{"compound": "intermetallic Pd2AuAg", "space_group": "C2/m, no. 12", "method": "r2SCAN+SOC", "remark": "doubtful: it includes the strain energy of another functional's geometry", "formation energy from the elements [eV per atom]": -0.09}
{"compound": "lanthanum manganese silicide LaMnSi2", "space_group": "P4/mmm, no. 123", "method": "DFT (PBEsol)", "formation energy from the elements [eV per atom]": -0.36}
{"compound": "TiSi3O8", "space_group": "P3m1, no. 156", "method": "DFT (LDA)", "remark": "doubtful: it includes the strain energy of another functional's geometry", "formation energy from the elements [eV per atom]": -3.04}
{"compound": "Sn2Ge5Si5", "space_group": "P1, no. 1", "method": "DFT (r2SCAN)", "formation energy from the elements [eV per atom]": 0.09}
{"compound": "BaCaNb2O6", "space_group": "Imm2", "method": "MACE-MPA-0 (machine-learned potential)", "formation energy from the elements [eV per atom]": -2.87}
{"compound": "BiSbS3", "space_group": "Pnma, no. 62", "method": "MACE-MPA-0 (machine-learned potential)", "formation energy from the elements [eV per atom]": -0.32}
{"compound": "Ge4SSe3", "space_group": "Pm", "method": "DFT (LDA)", "remark": "doubtful: it includes the strain energy of another functional's geometry", "formation energy from the elements [eV per atom]": -0.24}
{"compound": "yttrium lead titanium oxide Y2PbTiO6", "space_group": "R32, no. 155", "method": "DFT (PBE)", "remark": "doubtful: it includes the strain energy of another functional's geometry", "formation energy from the elements [eV per atom]": -2.65}
{"compound": "ScBN2", "space_group": "P4/mmm", "method": "PET-MAD-S 1.6 (machine-learned potential)", "formation energy from the elements [eV per atom]": -0.10}
{"compound": "SbAlNAs", "space_group": "P3m1", "method": "DFT (PBE)", "formation energy from the elements [eV per atom]": 0.03}
{"compound": "intermetallic MgPtZn", "space_group": "Imma, no. 74", "method": "SevenNet-l3i5 (machine-learned potential)", "formation energy from the elements [eV per atom]": -0.67}
{"compound": "CoTa2O6", "space_group": "P42/mnm", "system": "spins ferromagnetic", "method": "DFT (LDA)", "remark": "doubtful: it includes the strain energy of another functional's geometry", "formation energy from the elements [eV per atom]": -2.65}
{"compound": "ordered Sn0.25Ge0.375Si0.375", "space_group": "Pm, no. 6", "method": "DFT (PBE)", "formation energy from the elements [eV per atom]": 0.11}
{"compound": "SnCdO2", "space_group": "P4mm", "method": "r2SCAN+D3(BJ)", "formation energy from the elements [eV per atom]": -1.15}
{"compound": "ordered Ge0.75Si0.25", "space_group": "P-6m2, no. 187", "method": "DFT (LDA)", "formation energy from the elements [eV per atom]": 0.03}
{"compound": "iron cobalt nickel boride Fe2CoNiB2", "space_group": "Fmm2, no. 42", "method": "DFT (r2SCAN)", "remark": "doubtful: it includes the strain energy of another functional's geometry", "formation energy from the elements [eV per atom]": -0.16}
{"compound": "ordered In0.75Ga0.25Sb", "space_group": "R3m, no. 160", "method": "DFT (PBEsol)", "formation energy from the elements [eV per atom]": -0.07}
{"compound": "Si2SeCTe5", "space_group": "P3m1", "method": "DFT (r2SCAN)", "remark": "doubtful: it includes the strain energy of another functional's geometry", "formation energy from the elements [eV per atom]": 0.58}
{"compound": "CuAlSn2P4", "space_group": "I-4", "method": "PET-MAD-S 1.6 (machine-learned potential)", "formation energy from the elements [eV per atom]": -0.27}
{"compound": "Ta5CrC6", "space_group": "Cmmm", "method": "RPBE", "remark": "doubtful: it includes the strain energy of another functional's geometry", "formation energy from the elements [eV per atom]": -0.52}
{"compound": "calcium vanadium oxide CaVO3", "space_group": "Cmcm, no. 63", "method": "DFT (PBEsol)", "formation energy from the elements [eV per atom]": -2.79}
{"compound": "Ag2AuSn", "space_group": "Fm-3m", "method": "MACE-MPA-0 (machine-learned potential)", "formation energy from the elements [eV per atom]": -0.01}
{"compound": "ordered ZnSn0.5Ge0.5N2", "space_group": "Pc, no. 7", "method": "PBE+D3", "remark": "doubtful: it includes the strain energy of another functional's geometry", "formation energy from the elements [eV per atom]": -0.12}
{"compound": "PbBi2SnO6", "space_group": "R3", "method": "RPBE", "remark": "doubtful: it includes the strain energy of another functional's geometry", "formation energy from the elements [eV per atom]": -1.11}
{"compound": "Mn2Zr Laves phase", "method": "DFT (PBEsol)", "remark": "doubtful: it includes the strain energy of another functional's geometry", "formation energy from the elements [eV per atom]": -0.24, "measured": "formation enthalpy -66.6 kJ/mol, or -0.2301 eV/atom (high-temperature drop calorimetry)"}
{"compound": "WNbSi2", "space_group": "R-3m", "method": "revTPSS", "remark": "doubtful: it includes the strain energy of another functional's geometry", "formation energy from the elements [eV per atom]": 0.15}
{"compound": "AlGa7PAs7", "space_group": "Cm", "method": "PBE+D4", "formation energy from the elements [eV per atom]": -0.33}
{"compound": "platinum zinc tin antimonide Pt3Zn3SnSb", "space_group": "Pmm2, no. 25", "method": "PET-MAD-S 1.6 (machine-learned potential)", "remark": "doubtful: it relaxed to a cell whose proportions differ from the given one's by over 8%", "formation energy from the elements [eV per atom]": -0.23}
{"compound": "ZrTaPtZn", "space_group": "P4mm", "method": "PET-MAD-S 1.6 (machine-learned potential)", "formation energy from the elements [eV per atom]": -0.37}
{"compound": "strontium hafnium ruthenium oxide Sr2HfRuO6", "space_group": "I4/m, no. 87", "method": "DFT (PBE)", "formation energy from the elements [eV per atom]": -2.61}
{"compound": "rhombohedral sodium hexafluoroarsenate", "method": "SevenNet-0 (machine-learned potential)", "formation energy from the elements [eV per atom]": -2.34}
{"compound": "GaSb3Te6", "system": "freestanding sheet", "method": "DFT (PBE)", "formation energy from the elements [eV per atom]": -0.11}